First-principles data

| Compound | Space group | System | Functional | Remark | Highest optical phonon frequency at Γ [cm-1] | expt. |
|---|---|---|---|---|---|---|
| BaLaNO | R3m | +1.5% biaxial strain in the (10-10) plane | DFT-PBEsol | without LO-TO splitting | 443 | - |
| rock-salt InN | Fm-3m | +1.5% uniaxial strain along [110] | DFT-PBEsol | without LO-TO splitting | 298 | InN (F-43m): highest zone-centre phonon 457 cm⁻¹ (film, Raman scattering) |
| CdNaCsS2 | I-4m2 | - | SevenNet-0 (machine-learned potential) | without LO-TO splitting | 261 | - |
| Ni3N | P-6m2 | - | PET-OMat-S (machine-learned potential) | without LO-TO splitting | 520 | - |
| RbScPH | P63mc | - | PET-OMAD-S+D3(BJ) (machine-learned potential) | without LO-TO splitting | 1347 | - |
| CdSiPBi | I212121 | +2.4% strain applied along the [010] axis | PET-OMat-S (machine-learned potential) | without LO-TO splitting | 393 | - |
| AlNbO4 | F-43m | at 6 GPa | DFT-PBEsol | without LO-TO splitting | 1114 | - |
| IrNbTaTi | F-43m | biaxial ε∥ = -1.5%, (001) plane | PET-MAD-S 1.6 (machine-learned potential) | without LO-TO splitting | 243 | - |
| BaCoIn3 | Pm-3m | - | SOGGA | without LO-TO splitting | 273 | - |
| Pd2Mg3Ca2 | C2/m | - | PET-OMat-S (machine-learned potential) | without LO-TO splitting | 265 | - |
| Bi4O7 | P-1 | +2% biaxial strain in the (001) plane, other dimensions held | DFT-PBEsol | without LO-TO splitting | 604 | - |
| Ba2Rh | P-3m1 | on the lattice of Ba2Au | SOGGA | without LO-TO splitting | 93 | - |
| C3Ge2Si | P3m1 | - | DFT-r2SCAN | without LO-TO splitting | 848 | - |
| Co2YGe2 | I4/mmm | - | BEEF-vdW | without LO-TO splitting | 295 | - |
| VBa2O4 | I4/mmm | - | DFT-r2SCAN | without LO-TO splitting | 558 | - |
| aluminium orthovanadate (AlVO4) | C2/m | - | DFT-PBEsol | without LO-TO splitting | 992 | - |
| CuAgZr | I4mm | - | DFT-HSE06 | without LO-TO splitting | 206 | - |
| CrV2Ti | P4/mmm | - | DFT-r2SCAN | without LO-TO splitting | 284 | - |
| ordered Pt3Si0.5Ge1.5 | C2/m | +0.8% strain applied along the [100] axis | DFT-PBEsol | without LO-TO splitting | 278 | - |
| ordered Ti0.5Hf0.5VN2 | P3m1 | - | DFT-PBEsol | without LO-TO splitting | 696 | - |
| RbCrSe2 | I-4m2 | - | DFT-r2SCAN | without LO-TO splitting | 258 | - |
| RaP2O6 | P-31m | - | r2SCAN+D3(BJ) | without LO-TO splitting | 915 | - |
| CuScOSe | P4/nmm | - | DFT-r2SCAN | without LO-TO splitting | 568 | - |
| ordered Cd0.2Zn0.8S0.6Te0.4 | R3m | (11-20) in-plane biaxial strain of +1.5%, no out-of-plane cell relaxation | Stillinger-Weber (force field) | without LO-TO splitting | 420 | - |
| Tl4AgBr3I2 | C2/m | on the lattice of Tl4InBr3I2 | DFT-r2SCAN | without LO-TO splitting | 106 | - |
| h-Al2Ti | - | - | DFT-r2SCAN | without LO-TO splitting | 362 | - |
| ThOsH6 | R-3m | at 6 GPa | DFT-HSE06 | without LO-TO splitting | 2161 | - |
| ZrNH | F-43m | - | DFT-HSE06 | without LO-TO splitting | 1174 | - |
| Ti3AsN | P63/mmc | - | DFT-PBEsol | without LO-TO splitting | 817 | - |
| PtFe2 | Fd-3m | - | EAM (force field) | without LO-TO splitting | 503 | - |
| IrTaSi | F-43m | - | DFT-r2SCAN | without LO-TO splitting | 288 | - |
| ordered Ga0.625Sc0.375N | P3m1 | - | PET-OMAD-S (machine-learned potential) | without LO-TO splitting | 686 | - |